Calculated properties

According to WC, alpha-cesium tin bromide (biaxially strained by -1.2% in the (111) plane) (remark: doubtful: the gap is so narrow that the bands may be crossed or inverted) has a computed band gap of 0.1 eV. According to PBEsol, Rh (rhodium) (under an applied pressure of 3 GPa) has a volume of 13 Å³/atom. As measured, Rh (Fm-3m) at ambient pressure has a volume of 13.75 Å³/atom (diffraction). According to WC, MgNi2O4 (Fd-3m) has a density of states within about 0.4 eV of the Fermi level of 0.528 states/eV per atom, a spin polarisation near the Fermi level of 92.09 % and a largest spin moment on one atom of 0.792 μB. According to PBE+D3(BJ), NaBH₈O₇ (#2) (+2% biaxial strain parallel to (001), zero out-of-plane strain) has a mean distance to the nearest neighbour of 1.154 Å, a shortest distance from H to its first shell of neighbours of 0.977 Å and a longest distance from H to its first shell of neighbours of 0.999 Å. According to PBE, Ga5AlN6 (Cm) (+1.5% biaxial strain in the (001) plane) has a longest distance from Al to its first shell of neighbours of 1.940 Å and a strain normal to the (001) plane of -1.044 %. At the LDA level, Ce₂ZrO₆ (#164) shows a hole mass (harmonic mean over directions) of 2.112 m_e. At the MACE-MPA-0 (machine-learned potential) level, Nb₆GaPb (#200) shows an energy of formation of -0.1 eV/atom. At the HSE06@PBE level, an ultrathin sheet of GeBiSbTe₄ shows a computed band gap of 0.7 eV. At the MACE-MPA-0 (machine-learned potential) level, MgPtTiO₄ (#74) (+2% [001] uniaxial strain, lateral dimensions fixed) shows an energy relative to the unstrained cell of 1.475 meV/atom and a uniaxial stress, positive in tension of 1.994 GPa. According to rev-vdW-DF2, FeNbO₂Se₂ (#10) ((010)-layered antiferromagnetic order) has a largest spin moment on one atom of 3.228 μB and an energy relative to the ferromagnetic start of -2.52 meV per Fe atom. According to PBE, WTa3O8 (Pmmm) (-1.6% uniaxial strain along [100]) has a lattice constant a of 2.800 Å, a lattice constant b of 7.093 Å, a lattice constant c of 7.107 Å, a density of 10.05 g/cm³, a mean distance to the nearest neighbour of 2.021 Å and a shortest distance from Ta to its first shell of neighbours of 2.017 Å. According to r2SCAN+rVV10, TaSi3C4 (P3m1) (remark: doubtful: it includes the strain energy of another functional's geometry) has an energy of formation of -0.2 eV/atom. At the r2SCAN level, InYTeSe (Ima2) shows a computed band gap of 0.3 eV. At the PET-OMAD-S (machine-learned potential) level, Ti₂GaSi (#194) (remark: without LO-TO splitting) shows a top optical phonon of 444 cm-1. According to PBEsol, WMoGe2Si2 (C2/m) (+1.5% biaxial strain in the (010) plane) has a longest distance from Mo to its first shell of neighbours of 2.722 Å and a strain normal to the (010) plane of -0.798 %. At the HSE06@PBE level, CaMg₂As₂ (#164) (biaxially strained by +0.8% in the (0001) plane) shows a computed band gap of 1.9 eV.